DFT-PBE predicts that Re₄HfCe (#164) has a volume of 18 Å³/atom.
DFT-r2SCAN gives Ga₃Nb₂Ti₃ (#193) a volume of 17 Å³/atom.
DFT-r2SCAN gives Cu₄PdEu (#187) a volume of 16 Å³/atom.
BEEF-vdW predicts that Sn₂GaIrLa (#129) has a volume of 24 Å³/atom.
DFT-r2SCAN predicts that α-tungsten monoboride has a volume of 10 Å³/atom. When it is measured, the volume is 10.27 Å³/atom (diffraction).
DFT-r2SCAN predicts that perovskite mercury titanate (#167) has a volume of 11 Å³/atom.
DFT-r2SCAN predicts that LuOCl (P4/nmm) has a volume of 17 Å³/atom.
DFT (LDA) predicts that BiPd₂Ca₅ (#140) has a volume of 26 Å³/atom.
DFT-r2SCAN gives PbFe₂As₂ (#6) a volume of 20 Å³/atom.
DFT-r2SCAN gives LaRbO₂ (#194) a volume of 20 Å³/atom. In experiments on LaRbO2 (R-3m), the volume is 19.82 Å³/atom (diffraction).
DFT-PBE predicts that Ga₂Ir₂Ba (#129) has a volume of 21 Å³/atom.
DFT-r2SCAN gives FeMnSr₂O₆ (#225) a volume of 11 Å³/atom.